DFT results

| crystal | symmetry | system | lab value | functional | remark | result |
|---|---|---|---|---|---|---|
| TiPtGe | P21/m | on the lattice of VPtGe | - | LDA | - | near-Fermi-level density of states (DOS, window half-width ≈ 0.2 eV) 0.608 states/eV per atom |
| CuMgSe2 | Cmc21 | - | - | PBEsol | - | near-Fermi-level density of states (DOS, window half-width ≈ 0.2 eV) 0.370 states/eV per atom |
| FeCo3Au3 | Cm | -1.5% uniaxial strain along [100] | - | PBEsol | - | near-Fermi-level density of states (DOS, window half-width ≈ 0.2 eV) 0.829 states/eV per atom; spin polarisation near the Fermi level -60.24 %; maximum atom-resolved spin moment 2.729 μ_B; strain energy 0.701 meV per atom; axial stress under uniaxial loading (tensile positive) -1.204 GPa |
| orthorhombic CaGaIrSn | Cmc2$_{1}$ | pressurized to 0.5 GPa | - | HSE06 | - | near-Fermi-level density of states (DOS, window half-width ≈ 0.2 eV) 0.368 states/eV per atom |
| cubic Te | Pm$\bar{3}$m | pressurized to 3 GPa | - | GW (G0W0@PBEsol) | - | near-Fermi-level density of states (DOS, window half-width ≈ 0.2 eV) 0.533 states/eV per atom; Fermi-surface average of v$_{F}$ 16.16 10⁵ m/s |
| rhombohedral BC$_{3}$V$_{6}$ | R3 | - | - | SCAN | - | near-Fermi-level density of states (DOS, window half-width ≈ 0.2 eV) 0.524 states/eV per atom |
| NiAs-type BeTe | P63/mmc | at 10 GPa | - | LDA | - | near-Fermi-level density of states (DOS, window half-width ≈ 0.2 eV) 0.159 states/eV per atom; Fermi-surface average of v$_{F}$ 5.979 10⁵ m/s |
| orthorhombic CoH$_{5}$La | Immm | - | - | MS2 | - | near-Fermi-level density of states (DOS, window half-width ≈ 0.2 eV) 0.112 states/eV per atom |
| trigonal Sn$_{2}$TaTi$_{3}$ | P$\bar{3}$m1 | - | - | PBEsol | - | near-Fermi-level density of states (DOS, window half-width ≈ 0.2 eV) 0.750 states/eV per atom; G$_{Hill}$ 56.06 GPa; Young's modulus (Voigt–Reuss–Hill average) 148.2 GPa; stiffness matrix element C11 220.4 GPa; stiffness matrix element C12 115.1 GPa; stiffness matrix element C13 82.57 GPa |
| trigonal C$_{5}$Si$_{2}$Ti$_{2}$V | P3m1 | at the lattice parameters of NbTi$_{2}$Si$_{2}$C$_{5}$ | - | PBEsol | - | near-Fermi-level density of states (DOS, window half-width ≈ 0.2 eV) 0.530 states/eV per atom; spin polarisation near the Fermi level 23.23 %; G$_{Hill}$ 67.21 GPa; Young's modulus (Voigt–Reuss–Hill average) 176.6 GPa; stiffness matrix element C11 295.2 GPa; stiffness matrix element C12 99.43 GPa |
| orthorhombic CoPd$_{3}$ | Cmmm | - | CoPd3 (alloy, Fm-3m): ordered moment = 2 μB (for Co, neutron diffuse scattering) | PBEsol | - | near-Fermi-level density of states (DOS, window half-width ≈ 0.2 eV) 1.378 states/eV per atom; Fermi-surface average of v$_{F}$ 2.582 10⁵ m/s; spin polarisation near the Fermi level -66.95 %; maximum atom-resolved spin moment 2.050 μ_B; orbital contribution to the magnetic moment of the most magnetic element 0.129 μ_B |
| orthorhombic Al$_{5}$Pt$_{3}$ | Cmmm | at the lattice parameters of Pt$_{3}$Cu$_{5}$ | - | r2SCAN | - | near-Fermi-level density of states (DOS, window half-width ≈ 0.2 eV) 0.210 states/eV per atom |
| MoMn3Se4 | P-43m | on the lattice of MoMn3Te4 | - | PBEsol | doubtful | near-Fermi-level density of states (DOS, window half-width ≈ 0.2 eV) 0.669 states/eV per atom; spin polarisation near the Fermi level -90.43 %; maximum atom-resolved spin moment 3.737 μ_B |
| tetragonal Fe$_{3}$Pt$_{4}$Si | I4/mmm | - | - | PBEsol | - | near-Fermi-level density of states (DOS, window half-width ≈ 0.2 eV) 0.708 states/eV per atom; spin polarisation near the Fermi level -45.31 %; G$_{Hill}$ 83.82 GPa; Young's modulus (Voigt–Reuss–Hill average) 224.2 GPa; stiffness matrix element C11 303.1 GPa; stiffness matrix element C12 217.9 GPa |
| orthorhombic Pt$_{7}$Rh$_{2}$ | Fmmm | - | - | WC | - | near-Fermi-level density of states (DOS, window half-width ≈ 0.2 eV) 1.884 states/eV per atom |
| orthorhombic Ge$_{3}$TaTiV | Imm2 | pressurized to 5 GPa | - | LAK | - | near-Fermi-level density of states (DOS, window half-width ≈ 0.2 eV) 0.675 states/eV per atom |
| tetragonal CrNTi | P4/nmm | - | - | rMS-RPBEl | - | near-Fermi-level density of states (DOS, window half-width ≈ 0.2 eV) 0.568 states/eV per atom |
| monoclinic Ca$_{4}$CdNi$_{4}$ | C2/m | - | - | r2SCAN | - | near-Fermi-level density of states (DOS, window half-width ≈ 0.2 eV) 0.506 states/eV per atom |
| hexagonal As$_{2}$CaTl$_{2}$ | P6$_{3}$/mmc | - | - | HSE06 | - | near-Fermi-level density of states (DOS, window half-width ≈ 0.2 eV) 0.040 states/eV per atom |
| rhombohedral CrMn$_{3}$V$_{2}$ | R$\bar{3}$m | - | - | HSE06 | - | near-Fermi-level density of states (DOS, window half-width ≈ 0.2 eV) 0.633 states/eV per atom; stiffness matrix element C11 394.0 GPa; stiffness matrix element C12 238.5 GPa; stiffness matrix element C13 197.3 GPa; stiffness matrix element C33 466.6 GPa; stiffness matrix element C44 18.71 GPa |
| tetragonal AuIr$_{3}$Y$_{4}$ | P4/mmm | pressurized to 1.5 GPa | - | PBEsol | doubtful | near-Fermi-level density of states (DOS, window half-width ≈ 0.2 eV) 0.434 states/eV per atom |
| tetragonal AgMg$_{3}$Y$_{4}$ | P4/mmm | - | - | HSE06 | - | near-Fermi-level density of states (DOS, window half-width ≈ 0.2 eV) 0.685 states/eV per atom |
| tetragonal Au$_{2}$CCa$_{4}$NRh$_{2}$ | I4/mmm | - | - | PBEsol | - | near-Fermi-level density of states (DOS, window half-width ≈ 0.2 eV) 0.270 states/eV per atom |
| trigonal CuNiRh$_{4}$ | P3m1 | ε_[0001] = -2.4%, uniaxial | - | r2SCAN | - | near-Fermi-level density of states (DOS, window half-width ≈ 0.2 eV) 1.114 states/eV per atom; spin polarisation near the Fermi level -11.70 %; maximum atom-resolved spin moment 1.022 μ_B |
| rhombohedral Au$_{4}$CaP$_{2}$ | R$\bar{3}$m | - | - | PBEsol | - | near-Fermi-level density of states (DOS, window half-width ≈ 0.2 eV) 0.197 states/eV per atom |
| RhSn2 | I4/mcm | - | - | HSE06 | - | near-Fermi-level density of states (DOS, window half-width ≈ 0.2 eV) 0.238 states/eV per atom |
| Y4LuP5 | No. 87 | +3% biaxial strain parallel to (001) | - | WC | - | near-Fermi-level density of states (DOS, window half-width ≈ 0.2 eV) 0.105 states/eV per atom |
| tetragonal Ba$_{2}$GePt$_{4}$Sb$_{3}$ | P$\bar{4}$m2 | biaxially strained by +0.8% in the (110) plane | - | PBEsol | doubtful | near-Fermi-level density of states (DOS, window half-width ≈ 0.2 eV) 0.566 states/eV per atom |
| tetragonal MoNiRu$_{2}$ | P4/mmm | ε_[100] = +1.6%, uniaxial | - | WC | - | near-Fermi-level density of states (DOS, window half-width ≈ 0.2 eV) 0.697 states/eV per atom; Fermi-surface average of v$_{F}$ 4.413 10⁵ m/s |
| LaYAsSb | R3m | - | - | optB88-vdW | - | near-Fermi-level density of states (DOS, window half-width ≈ 0.2 eV) 0.139 states/eV per atom |
| Y6LuGaO | F-43m | - | - | PBEsol | - | near-Fermi-level density of states (DOS, window half-width ≈ 0.2 eV) 0.915 states/eV per atom |
| tetragonal Co$_{2}$RhTa | P4/mmm | -3% (100) biaxial strain, out-of-plane dimension fixed | - | PBEsol | - | near-Fermi-level density of states (DOS, window half-width ≈ 0.2 eV) 0.790 states/eV per atom; Fermi-surface average of v$_{F}$ 3.310 10⁵ m/s; strain energy 48.27 meV per atom; mean in-plane stress (negative in compression) -21.90 GPa |